DFT results

PBE gives neutral V_{Sb} in Al2AsSb [P3m1] (36 atoms per supercell, pure elements as reference) (remark: doubtful: it includes the strain energy of another functional's geometry) a defect formation enthalpy ΔH_f of 2.59 eV.

r2SCAN gives a two-dimensional structure of Ta4MoS10 [Cm] (1 ML) a mean density of states in a window of roughly ±0.2 eV centred on E_F of 0.461 states/eV per atom.

r2SCAN predicts that neutral Ar_{i} in Sc3AlN4 [P-43m] (32 atoms per supercell, pure elements as reference) has a defect formation enthalpy ΔH_f of 5.74 eV.

PBEsol predicts that Pb substituting for In (next to 1 S and 3 Se) in a sheet of In2SSe2 (12.5% Pb) has a geometric thickness (center to center of the outermost atoms) of 6.545 Å, a ⟨d_NN⟩ (dopant site, 4-fold coordination) of 2.793 Å and a relative change in area per atom of 0.610 %.

PW91 predicts that the (1 1 0) surface of bcc indium metal (7.9-Å-thick slab) (remark: doubtful) has a mean density of states in a window of roughly ±0.2 eV centred on E_F of 0.452 states/eV per atom.

PET-MAD-S 1.6 (machine-learned potential) gives the (100) surface of Cu2GaBS4 [I-4] (7.6 Å film) a specific surface energy of 1.11 J m⁻².

PET-MAD-S 1.6 (machine-learned potential) gives the (11-20) surface of InAlPAs [R3m] (6.1-Å-thick slab) a specific surface energy of 0.74 J m⁻².

MACE-MPA-0+D3(BJ) (machine-learned potential) gives a sheet of 1T-SnSe2 [P-3m1] (1 layer) an energy of cleavage of 0.39 J m⁻².

AM05 predicts that In3AlO6 [R3] has an average volume per atom of 11.8 Å³/atom.

PBEsol gives the (100) surface of FeCoNi [I4mm] (3.7 Å film) a workfunction of 4.43 eV.

PBE predicts that zinc-blende gallium monophosphide [F-43m] has an average volume per atom of 21.3 Å³/atom. Experiment gives it a volume of 20.24 Å³/atom (diffraction).

PET-OMat-S (machine-learned potential) gives Ge_{Sn} in chalcopyrite BeSnAs2 [I-42d] (1/8 substitution) a substitutional energy of 0.15 eV.

PBEsol gives neutral W_{Zn} in barium zinc tungstate [Fm-3m] (40 atoms per supercell, pure elements as reference) a defect formation enthalpy ΔH_f of 1.00 eV.

PBEsol gives the (1 0 0) surface of AgCu2Al3 [C2] (4.5-Å-thick slab) (remark: doubtful) a mean density of states in a window of roughly ±0.2 eV centred on E_F of 0.427 states/eV per atom.

LDA gives Ag3Cr3SeS2Te3 [Cm] a ρ of 6.816 g/cc, an avg. NN distance r_NN of 2.519 Å, a lattice parameter along the a axis of 6.354 Å, a b of 11.00 Å, a lattice constant c of 7.325 Å and a lattice angle β of the conventional cell of 106.8 deg.

SevenNet-l3i5 (machine-learned potential) predicts that the (0 1 0) surface of Sc2TiSiO7 [Cm] (13.0-Å-thick slab) has a specific surface energy of 1.19 J m⁻².